compound & space group & case & functional & volume [Å³ per atom] & experiment \\
\hline
cesium silver bromide CsAg2Br3 & Immm & - & HSE06 & 33.3 & - \\
HgAg2GeSSe3 & Cm & - & AM05 & 25.3 & - \\
InGa2N2As & P3m1 & +1.2% biaxial strain in the (10-10) plane & PBEsol & 16.4 & - \\
zircon-type LuVO4 & I41/amd & -1.2% uniaxial strain along [001] & PBEsol & 12.6 & unstrained LuVO4 (I41/amd): volume = 12.80 Å³/atom (298 K, diffraction) \\